Computed values

Compound & Space group & System & measured & Method & Remark & Result \\
\hline
Pb2SnNb3O9 & P-3m1 & -2% uniaxial strain along [11-20] & - & PET-OMAD-S (machine-learned potential) & - & volume per atom 13 Å^3/atom \\
layered perovskite Sr2RuO4 & I4/mmm & - & a = 3.873, c = 12.745 Å (K2NiF4 type), density 5.911 g/cm³ (K2NiF4 type) & DFT-PBE & - & lattice constant a 3.881 Å; lattice parameter c 12.89 Å; crystal density 5.821 g/cm^3; avg. NN distance r$_{NN}$ 2.129 Å; shortest Sr–neighbor distance in the first coordination shell 2.445 Å; d$_{max}$ from Sr to its first coordination shell 2.751 Å \\
RhCo$_{11}$ & Pmm2 & - & - & DFT-PBEsol & - & net magnetic moment μ 1.5 μB/atom \\
WCo$_2$ & P$\bar{3}$m1 & - & - & DFT-PBEsol & - & near-Fermi-level density of states (DOS, window half-width ≈ 0.2 eV) 1.357 states/eV per atom; ⟨v$_F$⟩ 2.762 10⁵ m/s; electron spin polarization in an energy window around E$_F$ -40.43 %; largest single-site spin moment (m$_{max}$) 1.209 Bohr magnetons \\
CsKBrI & P4mm & -1% biaxial strain in the (100) plane & - & DFT-PBEsol & - & lattice parameter c 7.394 Å; crystal density 3.410 g/cm^3; avg. NN distance r$_{NN}$ 3.425 Å; shortest Cs–neighbor distance in the first coordination shell 3.538 Å; d$_{max}$ from Cs to its first coordination shell 3.706 Å; ε$_{zz}$ (z normal to the (100) plane) 0.880 % \\
YBa$_2$Cu$_3$O$_7$ & Pmmm & +1% uniaxial strain along [100] & unstrained YBa2Cu3O7 (Pmmm): volume 13.24 Å³/atom (diffraction) & DFT-PBEsol & - & volume per atom 13 Å^3/atom \\
KAg$_2$BN$_2$ & I4/mmm & - & - & PET-OMat-S (machine-learned potential) & - & elastic modulus C$_{11}$ 63.32 GPa; elastic modulus C$_{12}$ 66.54 GPa; elastic modulus C$_{13}$ 60.07 GPa; elastic modulus C$_{33}$ 114.7 GPa; elastic modulus C$_{44}$ 10.04 GPa \\
NaBaHfBiO$_6$ & F$\bar{4}$3m & -0.75% uniaxial strain along [110] & - & DFT-PBE & doubtful & directionally averaged hole effective mass (harmonic mean) 1.472 m_e \\